Crystal	Symmetry	System	Theory	Remark	Result	measured
In$_2$GaAlS$_6$	P-6m2, hexagonal	pressurized to 2 GPa	PBEsol	-	volume 20.2 Å^3/atom	-
SnSi4C5	R3m	-	PBE	without LO-TO splitting	ω$_{max}$(Γ) 902 cm-1	-
SnMoS$_4$	P3m1, trigonal	-	r2SCAN	-	density of states N(E) averaged over approximately E$_F$ ± 0.2 eV 0.226 states/eV per atom	-
Li$_2$BaTa$_2$O$_7$	I4/mmm, tetragonal	uniaxial strain ε = -0.75% along [110]	PBEsol	doubtful	harmonic mean of the directional hole effective masses 1.394 m_e	-
Mg$_6$Zn$_2$Te$_7$Se	Imm2, orthorhombic	-	HSE06@PBE	-	calculated minimum direct energy gap 1.148 eV	-
SnSi2O6	C2	-	GW (G₀W₀@PBEsol)	-	calculated minimum direct energy gap 6.237 eV	-
PtNiSi$_2$	Pm, monoclinic	-	SCAN	-	density of states N(E) averaged over approximately E$_F$ ± 0.4 eV 0.280 states/eV per atom	-
La$_2$O$_2$Se	P-3m1, trigonal	ε$_{biax}$ = +1% in the (10-10) plane	r2SCAN	-	harmonic mean of the directional hole effective masses 0.970 m_e; elastic strain energy 2.055 meV/atom; average in-plane normal stress (+ tensile, − compressive) 1.669 GPa	-
TaVNb$_2$S$_8$	-	2D sheet, in-plane strain: +2.4%, biaxial	PBEsol	-	net spin moment 0.15 μ_B/atom	-
InGaTe$_2$	-	2D sheet	PBE+D3	doubtful	valence band maximum below the vacuum level 5.41 eV	-
InBNAs	P3m1, trigonal	-	r2SCAN	-	bulk modulus B 123 GPa	-
Pt$_6$STe$_5$	Cm, monoclinic	applied [100]–[010] shear of +5.4%	PBEsol	-	average nearest-neighbour interatomic distance 2.504 angstrom; minimum first-shell coordination distance d$_{min}$ of S 2.342 angstrom; longest S bond length in the first coordination shell 2.344 angstrom	-
CsKSn2Cl6	P4/mmm	-	PET-OMat-S (machine-learned potential)	-	minimum optical phonon frequency ω$_{min}$ at the Γ point (imaginary modes negative) -52.14 cm-1	-
TaCrAlC	P-3m1	-	r2SCAN	-	volume 12.7 Å^3/atom	-
face-centered cubic Cu	-	-	PBEsol	-	bulk modulus B 170 GPa	bulk modulus = 137 GPa (fcc, 298 K)
B2 ZrRu	Pm-3m, cubic	-	PET-OMat-S (machine-learned potential)	-	isotropic shear modulus μ (Hill approximation) 80.87 GPa; polycrystalline Young's modulus (Hill) 211.1 GPa; C$_{11}$ 343.5 GPa; C$_{12}$ 98.81 GPa; C$_{44}$ 60.93 GPa; Poisson's ratio from the Hill-averaged bulk and shear moduli 0.305	-
In$_8$P$_3$As$_5$	Pm, monoclinic	ε$_{biax}$ = +2% in the (001) plane	PET-OMat-S+D3(BJ) (machine-learned potential)	-	elastic strain energy 7.930 meV/atom; average in-plane normal stress (+ tensile, − compressive) 2.256 GPa	-
V$_2$WTiO$_8$	Pm, monoclinic	-	r2SCAN+rVV10	-	net spin moment 0.28 μ_B/atom	-
KLaTi$_2$O$_6$	Pmm2, orthorhombic	-	PBE	doubtful	harmonic mean of the directional hole effective masses 1.323 m_e	-
Hf2TiMoSi2	P21/m	+2.4% biaxial strain in the (010) plane	MACE-MPA-0 (machine-learned potential)	-	elastic strain energy 15.37 meV/atom; average in-plane normal stress (+ tensile, − compressive) 5.998 GPa	-
Pb$_2$TiRuO$_6$	Pmm2, orthorhombic	ε$_{biax}$ = +0.8% in the (001) plane	PBE	-	net spin moment 0.08 μ_B/atom	-
In$_2$GaAlO$_6$	P-6m2, hexagonal	ε$_{biax}$ = -4.5% in the (0001) plane	LDA	-	volume 10.5 Å^3/atom	-
Co2NiSn2S2	C2/m	-1% uniaxial strain along [001]	MACE-MPA-0 (machine-learned potential)	-	elastic strain energy 0.687 meV/atom; uniaxial tensile stress (negative in compression) -1.402 GPa	-
Ta$_2$TiMoS$_8$	Pmm2, orthorhombic	ε$_{biax}$ = +0.5% in the (010) plane	optB88-vdW	-	density of states N(E) averaged over approximately E$_F$ ± 0.4 eV 0.632 states/eV per atom; elastic strain energy 0.815 meV/atom; average in-plane normal stress (+ tensile, − compressive) 1.184 GPa	-
Ga2ScN3	P63mc	-	r2SCAN	-	average ε$_∞$ 5.948; n$_∞$ (orientational average) 2.439; optical anisotropy Δn (n$_e$ − n$_o$) -0.023	-
TaNb$_5$As$_2$P$_4$	Imm2, orthorhombic	ε$_{biax}$ = +0.5% in the (001) plane	SevenNet-l3i5 (machine-learned potential)	-	volume 16.8 Å^3/atom	-
KNbSe$_2$	P6$_3$/mmc, hexagonal	-	PBE	-	volume 23.3 Å^3/atom	volume = 22.34 Å³/atom (diffraction)
GeBiSbTe4	R3m, no. 160	-	rev-vdW-DF2	-	a 4.323 angstrom; length of lattice vector c 40.19 angstrom; theoretical density 6.999 g/cm³; average nearest-neighbour interatomic distance 3.024 angstrom	-
In4AlN5	C2/m	+2% biaxial strain in the (001) plane	MACE-MPA-0+D3(BJ) (machine-learned potential)	-	volume 12.1 Å^3/atom	-
Hf$_3$ZrSe$_8$	-	2D sheet, uniaxial ε = +1.5% along the shortest lattice translation	PBE	-	E$_{vac}$ − E$_{CBM}$ 5.01 eV	-
W$_3$MoO$_{12}$	P4, tetragonal	ε$_{biax}$ = -1% in the (001) plane	r2SCAN+rVV10	doubtful	harmonic mean of the directional hole effective masses 1.358 m_e	-
tetragonal CaTiO$_3$	-	uniaxial strain ∥ [110]: -3%, transverse dimensions constant	PET-OMAD-S (machine-learned potential)	-	elastic strain energy 10.50 meV/atom; uniaxial tensile stress (negative in compression) -10.60 GPa	-